PET-MAD-S 1.6 (machine-learned potential) run on InAuMg₂S₄ (space group I4̄2m), +1% equibiaxial strain in (001) finished: V/N = 24 Å³/atom
DFT-LDA run on Mg₂SeS (space group P4̄m2), -3% [100] uniaxial strain finished: V/N = 24 Å³/atom
rVV10 run on C3H6CrN2O6 (space group P21/m), at 0.5 GPa finished: V/N = 10 Å³/atom
r2SCAN+D3(BJ) run on C₆H₆O₇ (space group P2₁2₁2₁), pressure: 2 GPa finished: V/N = 8 Å³/atom; vs lab value: C6H6O7 (P212121) at ambient pressure: volume = 9.64 Å³/atom (292 K, diffraction)
MACE-MPA-0 (machine-learned potential) run on Al₇Cu₄Co (space group Cmm2), pressure: 16 GPa finished: V/N = 13 Å³/atom
PET-OMat-S (machine-learned potential) run on TlFe₂Se₂ (space group I4/mmm) finished: V/N = 21 Å³/atom
EAM (force field) run on CuCoTi (space group I4mm), pressure: 2.5 GPa (remark: doubtful: it relaxed to a cell whose proportions differ from the given one's by over 8%) finished: V/N = 13 Å³/atom
DFT (PBEsol) run on NbLiO₃ (space group P4mm) finished: V/N = 12 Å³/atom; vs lab value: NbLiO3 (R3c): volume = 10.63 Å³/atom (293 K, diffraction)
DFT (PBEsol) run on Ag₂Te₂Se (space group C2/m) finished: V/N = 25 Å³/atom
DFT (PBEsol) run on Cd2HgMg2S4Se (space group C2), C2 order with 56% unlike pairs finished: V/N = 20 Å³/atom
PET-MAD-S 1.6 (machine-learned potential) run on SbAlB₂P₄ (space group P3m1) finished: V/N = 17 Å³/atom
PET-OMat-S (machine-learned potential) run on Zn₂Ca₂Sr₃Ba₅ (space group Imm2) finished: V/N = 48 Å³/atom
r2SCAN+rVV10 run on ZrVMo2N4 (space group P-1) finished: V/N = 10 Å³/atom
LAK run on AlGa₂B₂N₅ (space group R3m), pressure: 3 GPa finished: V/N = 9 Å³/atom
DFT (PBEsol) run on NiCoCeAs₂ (space group P4/nmm) finished: V/N = 16 Å³/atom
MACE-MPA-0 (machine-learned potential) run on Al₆Ba₄O₁₂Se (space group I4̄3m) finished: V/N = 20 Å³/atom
DFT (PBEsol) run on Ge₅SSe₃Te (space group I4mm) finished: V/N = 22 Å³/atom
MACE-MPA-0 (machine-learned potential) run on Ga₂CuTe₄ (space group Fmm2) finished: V/N = 30 Å³/atom
MACE-MPA-0 (machine-learned potential) run on HfPdAuAl (space group F-43m) finished: V/N = 17 Å³/atom
MACE-MPA-0 (machine-learned potential) run on IrRbCsCl₄Br₂ (space group I4̄m2), +1.2% equibiaxial strain in (001) finished: V/N = 34 Å³/atom
DFT-LDA run on CdO (space group Fm-3m) finished: V/N = 12 Å³/atom; vs lab value: volume = 12.94 Å³/atom (diffraction)
r2SCAN meta-GGA run on Sc₅AsO₄ (space group Immm) finished: V/N = 13 Å³/atom
r2SCAN meta-GGA run on CaBrCl (space group Cmmm) finished: V/N = 31 Å³/atom
vdW-DF-C09 run on Al₂InC (space group P6₃/mmc) finished: V/N = 15 Å³/atom